Crystal; Space group; System; Theory; Result; experiment
ScIr2Si2; I4/mmm; -; r2SCAN; "ρ 10.33 g/cm³; cohesion energy 6.58 eV atom⁻¹; DOS at the Fermi level 0.378 per eV per atom"; -
GdCu2Si2; I4/mmm; -; r2SCAN; "shear modulus of elasticity 80 GPa; Young's modulus 198 GPa"; -
Ti4Fe3Rh; Im-3m; -; r2SCAN; magnetic moment 0.14 μ_B/atom; -
TlCaI2Br; Cmcm; -; HSE06; calculated energy gap 4.27 eV; -
CaRu2Si2; I4/mmm; -; r2SCAN; average volume per atom 16.8 Å^3/atom; -
CaNi2RhO6; C2; -; r2SCAN; formation energy -1.50 eV atom⁻¹; -
CsNaTl2Be2F8; P-3m1; -; HSE06; "calculated direct gap Eg^dir 6.57 eV; ρ 5.34 g/cm³; energy above the convex hull of competing phases -5 meV atom⁻¹"; -
HfZr5Ir3; Fmmm; compare: mixture; RPBE; "volume calculated with the RPBE functional 20.75 Å^3/atom; ΔEf (RPBE) -0.679 eV atom⁻¹"; -
alpha-LiBO2; -; -; HSE06; calculated direct gap Eg^dir 7.73 eV; optical gap 7.56 eV (vacuum-UV transmission cutoff)
MgMnAlO4; Imma; -; r2SCAN+U; magnetic moment 0.00 μ_B/atom; -
K2CrReO6; P63mc; -; r2SCAN+U; average volume per atom 13.1 Å^3/atom; -
CsSrSb; P4/nmm; -; HSE06; calculated energy gap 1.97 eV; -